Calculated properties

crystal	space group	system	functional	remark	result	experiment
SnSi7C8	#6	(001) biaxial strain, ε = +0.75%	GFN1-xTB (tight binding)	-	average electron effective mass 0.60 m_e	-
NaAlSi	#129	-	r2SCAN	-	lowest zone-centre optic mode frequency (negative when imaginary) 107.7 cm^-1	-
Al4P3As	#121	-	r2SCAN	-	directionally averaged hole effective mass (harmonic mean) 0.341 m_e; G_Hill 50.39 GPa; modulus of elasticity (Hill average) 126.8 GPa; stiffness matrix element C11 133.0 GPa; stiffness matrix element C12 64.50 GPa	-
Zn5SSe3Te	Imm2	-	PBEsol	-	longest Se bond length in the first coordination shell 2.449 Å	-
Al4NbRu5	#83	-	optB86b-vdW	-	mean density of states in a window of roughly ±0.2 eV centred on EF 0.558 states/eV per atom	-
Zr3VN4	Pm-3m	+1% biaxial strain in the (001) plane	PBE	-	mean density of states in a window of roughly ±0.4 eV centred on EF 0.287 states/eV per atom; largest on-site spin moment 1.695 μ_B; energy relative to the unstrained structure 3.962 meV/atom; ⟨σ∥⟩ (tension positive) 5.514 GPa	-
K5AgS3	#189	+1.5% biaxial strain in (0001), no Poisson relaxation	PBE	-	average electron effective mass 0.31 m_e	-
cubic perovskite CaSnO3	Pm-3m	-	optB88-vdW	-	G_Hill 85.36 GPa; modulus of elasticity (Hill average) 212.7 GPa; stiffness matrix element C11 278.6 GPa; stiffness matrix element C12 70.08 GPa; stiffness matrix element C44 74.66 GPa	CaSnO3 (Pnma): shear modulus 88 GPa (powder, ultrasonic interferometry)
trimagnesium diantimonide (Mg3Sb2)	#164	uniaxial strain ε = +1.6% along [0001]	PBEsol0	-	theoretical minimum direct band gap 2.413 eV	-
FePdNi6	#123	-	EAM (force field)	-	lowest zone-centre optic mode frequency (negative when imaginary) 129.2 cm^-1	-
ditantalum pentoxide (Ta2O5)	#25	-	HSE06@PBE	-	theoretical band gap Eg 3.80 eV	Ta2O5 (phase not stated): band gap 4.2 eV (300 K)
α-ruthenium tetraphosphide	-	-	PBE	doubtful	average electron effective mass 0.60 m_e	-
YGa5N6	#12	-	rev-vdW-DF2	doubtful	directionally averaged hole effective mass (harmonic mean) 0.644 m_e	-
Li6CSe	#187	-	PBEsol	-	mass per unit volume 2.117 g cm⁻³	-
diantimony tritelluride (Sb2Te3)	-	nanosheet, biaxially strained in plane by -1%	PBE+D4	-	ionization energy 4.78 eV	-
Ga2SeS	-	nanosheet	HSE06@PBE	-	theoretical band gap Eg 2.87 eV	-
Ti2Rh	#140	-	r2SCAN	-	atomic volume 16.5 Å³ per atom	-
CuAlI3Br	#8	-	PBE+D3(BJ)	-	atomic volume 29.4 Å³ per atom	-
trirutile magnesium antimonate	-	(001) biaxial strain, ε = -1.5%	PBE	doubtful	average electronic part of the relative permittivity 4.251; long-wavelength index of refraction (isotropic average) 2.062	unstrained MgSb2O6 (bystromite, P42/mnm): refractive index 1.885 (at 589 nm)
Sn3SiO8	#148	uniaxial strain ε = +2% along [11-20]	r2SCAN	-	cell length c 8.778 Å; mass per unit volume 6.974 g cm⁻³; average nearest-neighbour interatomic distance 1.907 Å; minimum distance from Sn to its nearest neighbors 2.002 Å; longest Sn bond length in the first coordination shell 2.183 Å; strain averaged over the two transverse directions -0.526 %	-
Co6Cd2CN	P4/mmm	-	PBE	-	net magnetic moment μ 0.59 μB/atom	-
L12 Fe3Ni	#221	-	revTPSS	-	net magnetic moment μ 1.76 μB/atom	-
Ni3Sn4	#12	uniaxial strain ε = +1% along [010]	PBE	-	longest Ni bond length in the first coordination shell 2.770 Å; strain averaged over the two transverse directions -0.330 %	-
IrCoCuAl	F-43m	-	MACE-MPA-0 (machine-learned potential)	-	lowest zone-centre optic mode frequency (negative when imaginary) 151.8 cm^-1	-
zinc blende ZnSe	-	-	PBEsol	-	theoretical band gap Eg 1.05 eV	band gap 2.7 eV (zincblende, 298 K)
ZrTaNbN3	#38	-	PET-OMat-S (machine-learned potential)	-	lowest zone-centre optic mode frequency (negative when imaginary) 128.1 cm^-1	-
2H-stannic sulfide	-	uniaxial strain ε = -3% along [11-20]	PBE+D3(BJ)	-	atomic volume 22.2 Å³ per atom	-
CdPt7	#225	-	GFN1-xTB (tight binding)	-	lowest zone-centre optic mode frequency (negative when imaginary) 58.96 cm^-1	-
TiTa2NbC4	#65	(001) biaxial strain, ε = +0.8%	LDA	-	a 6.257 Å; unit-cell edge length b 8.853 Å; cell length c 3.090 Å; mass per unit volume 10.69 g cm⁻³; average nearest-neighbour interatomic distance 2.191 Å; minimum distance from Ti to its nearest neighbors 2.177 Å	-
Ti4CoNiCu2	#99	(110) biaxial strain, ε = +3.6%	PBEsol	-	net magnetic moment μ 0.14 μB/atom	-
aluminium (Al)	#191	-	EAM (force field)	-	energy relative to fcc 128.4 meV/atom	-
Cd5ZnSSe5	#8	uniaxial strain ε = -1.2% along [010]	LAK	-	average electron effective mass 0.13 m_e	-